CrEuTeO₆ (space group No. 163)
functional: PBEsol+U
ε(0): 13.8

Pr2CoTiO6 (space group P21/c)
functional: r2SCAN+U and HSE06
ε(0): 23.9

4H-ZnS (space group P63mc)
functional: r²SCAN
ε(0): 8.5
experiment: ZnS (F-43m): static permittivity = 8.9 (300 K, oscillator fit to infrared reflectivity)

Ga₂MgTe₂Se₂ (space group No. 1)
functional: r2SCAN and r2SCAN+rVV10
ε(0): 9.7

MnCoNiF₆ (space group No. 102)
functional: r2SCAN+U and HSE06
ε(0): 5.9

ordered Cd₀.₅Zn₀.₅Se₀.₅S₀.₅ (space group No. 160)
functional: r²SCAN
ε(0): 9.9

ZnSeO₄·H₂O (space group No. 15)
functional: r²SCAN
ε(0): 7.6

CsC₃ON₃ (space group No. 14)
functional: r²SCAN
ε(0): 5.1

Na2O2 (space group P-62m)
functional: r²SCAN
ε(0): 5.3

ordered Ba₀.₅Ca₀.₅F₂ (space group No. 123)
functional: r²SCAN
ε(0): 8.7

Sr3Ta6Si4O26 (space group P-62m)
functional: r²SCAN
ε(0): 43.9

ordered Hg₀.₅Zn₀.₅S (space group No. 115)
functional: r²SCAN
ε(0): 15.5

collinsite (Ca₂Mg(PO₄)₂·2H₂O)
functional: r²SCAN
ε(0): 8.1

Ni3Ti3Te2O16 (space group Cm)
functional: r2SCAN+U and HSE06
ε(0): 17.8

Ta₂AuF₁₂ (space group No. 2)
functional: r2SCAN+rVV10 and HSE06
ε(0): 5.6

MoZr₂O₆ (space group No. 2)
functional: r2SCAN+U and HSE06
ε(0): 22.4

Cs2MnP2Se6 (space group P21/c)
functional: r2SCAN+rVV10 and PBEsol+U
ε(0): 8.8

Ba₂B₂O₅ (space group No. 14)
functional: r²SCAN
ε(0): 8.8

RhAlCa₂O₅ (space group No. 36)
functional: r²SCAN
ε(0): 13.0

Sr₂GeSe₄ (space group No. 40)
functional: r2SCAN and r2SCAN+rVV10
ε(0): 11.0

ZnBaF₄ (space group No. 62)
functional: r²SCAN
ε(0): 11.1

ScTlTe₂ (space group No. 166)
functional: r2SCAN and r2SCAN+rVV10
ε(0): 24.7

CdK₆Te₄ (space group No. 186)
functional: r2SCAN and r2SCAN+rVV10
ε(0): 7.1

Bi₂OF₄ (space group No. 15)
functional: r²SCAN
ε(0): 27.9